Computed values

Task: estimate the DFT (LDA) result for rhombohedral Mn2ZrPbO6 [R3, no. 146].
Answer: formation energy per atom -2.28 eV atom⁻¹

Task: estimate the DFT-PBEsol result for cubic Mn2SiO4 [Fd-3m, no. 227] (remark: not the ground state; doubtful).
Answer: formation energy per atom -1.79 eV atom⁻¹
In experiments on Mn2SiO4 (tephroite, Pnma), the formation enthalpy is -413.5 kcal/mol (298 K).

Q: What does DFT-PBE give for La3CoNi2Hg [Cmcm]?
A: The formation energy per atom is -0.28 eV atom⁻¹.

Task: estimate the MACE-MPA-0 (machine-learned potential) result for rhombohedral TiMoN2 [R-3m, no. 166].
Answer: formation energy per atom -0.98 eV atom⁻¹

Task: estimate the MACE-MPA-0 (machine-learned potential) result for monoclinic IrNi3Ge2Si2 [Pm, no. 6].
Answer: formation energy per atom -0.44 eV atom⁻¹

Q: What does rev-vdW-DF2 give for TiPt4Te6Se4 [P3m1]?
A: The formation energy per atom is -0.42 eV atom⁻¹.

Task: estimate the DFT-PBE result for monoclinic TiNbVN3 [C2/m, no. 12].
Answer: formation energy per atom -1.22 eV atom⁻¹

Q: What does DFT (LDA) give for Hg4SSeTe2 [P3m1]?
A: The formation energy per atom is -0.13 eV atom⁻¹.

Task: estimate the PET-OMat-S (machine-learned potential) result for orthorhombic Mo3ReS8 [Pmm2, no. 25] (remark: doubtful: it includes the strain energy of another functional's geometry).
Answer: formation energy per atom -0.73 eV atom⁻¹

Q: What does DFT-PBEsol give for trigonal Al6PAs3Sb2 [P3m1, no. 156] (remark: doubtful: it includes the strain energy of another functional's geometry)?
A: The formation energy per atom is -0.30 eV atom⁻¹.

Task: estimate the MACE-MPA-0 (machine-learned potential) result for cubic Al3Ag [Pm-3m, no. 221].
Answer: formation energy per atom 0.04 eV atom⁻¹

Task: estimate the DFT (LDA) result for GaSiGe2 [P1] (P1 order with 62% unlike pairs).
Answer: formation energy per atom 0.17 eV atom⁻¹

Task: estimate the PBE+D3(BJ) result for Al2TeSe [R3m].
Answer: formation energy per atom -0.44 eV atom⁻¹

Q: What does RPBE give for orthorhombic ordered CsCl0.75Br0.25 [Pmmm, no. 47] (remark: doubtful: it includes the strain energy of another functional's geometry)?
A: The formation energy per atom is -1.71 eV atom⁻¹.

Q: What does DFT-r2SCAN give for rhombohedral ordered AlP0.25As0.25Sb0.5 [R3m, no. 160] (remark: doubtful: it includes the strain energy of another functional's geometry)?
A: The formation energy per atom is -0.40 eV atom⁻¹.

Task: estimate the WC result for marcasite-type RuTe2 [Pnnm, no. 58] (remark: doubtful: it includes the strain energy of another functional's geometry).
Answer: formation energy per atom -0.38 eV atom⁻¹
Experimentally, RuTe2 (Pa-3) has a formation enthalpy of -121.1 kJ/mol (powder, 298.15 K, Knudsen effusion mass spectrometry at 860-1030 K).